Calculated properties

According to rev-vdW-DF2, Sn2AsBr (Pmn21) has a volume of 29 A^3/atom.
Measurements on Ca2Au2Pb (P4/mbm) find a volume of 24.72 Å³/atom (293 K, diffraction). At the PET-OMat-S (machine-learned potential) level, Ca2Au2Pb (P4/mbm) (remark: doubtful: it relaxed to a cell whose proportions differ from the given one's by over 8%) shows a volume of 26 A^3/atom.
Measurements on MoS2 (R3m) find a volume of 17.68 Å³/atom (diffraction). According to DFT (LDA), 3R-MoS2 (R3m) has a volume of 17 A^3/atom.
At the DFT (r2SCAN) level, ordered Zn0.5Cd0.5O (P-4m2) shows a volume of 14 A^3/atom.
At the DFT (LDA) level, Li4Zn4AsP3 (P-43m) shows a volume of 15 A^3/atom.
In the lab, ZnSe (P63mc) shows a volume of 22.39 Å³/atom (diffraction). According to CHGNet 0.3.0 (machine-learned potential), wurtzite zinc selenide (P63mc) has a volume of 24 A^3/atom.
According to DFT (LDA), Ag2Au3Bi (R32) (remark: doubtful: it relaxed to a cell whose proportions differ from the given one's by over 8%) has a volume of 18 A^3/atom.
According to SevenNet-0 (machine-learned potential), Au2InSnBi2 (R3m) has a volume of 28 A^3/atom.
At the PET-OMAD-S (machine-learned potential) level, ordered Ge0.5Sn2.5N4 (Pm) shows a volume of 16 A^3/atom.
At the DFT-PBE level, lithium bismuthate (R-3c) shows a volume of 12 A^3/atom.
In experiments on SmCd (Pm-3m), the volume is 26.81 Å³/atom (diffraction). According to DFT-PBE, SmCd (Pm-3m) has a volume of 30 A^3/atom.
As measured, AgTe3 (R3m) has a volume of 28.44 Å³/atom (diffraction). According to DFT-PBEsol, AgTe3 (Im-3m) has a volume of 28 A^3/atom.
At the DFT-PBE level, aluminum niobate (Cmmm) shows a volume of 11 A^3/atom.
In the lab, BaTiO3 (Pm-3m) shows a volume of 12.86 Å³/atom (diffraction). At the DFT (LDA) level, barium titanate (Pm-3m) shows a volume of 12 A^3/atom.
At the DFT-PBEsol level, ordered Ge0.5Si0.5O2 (C2) shows a volume of 16 A^3/atom.
According to DFT (r2SCAN), Y3NiPd2Al3 (P-6) has a volume of 19 A^3/atom.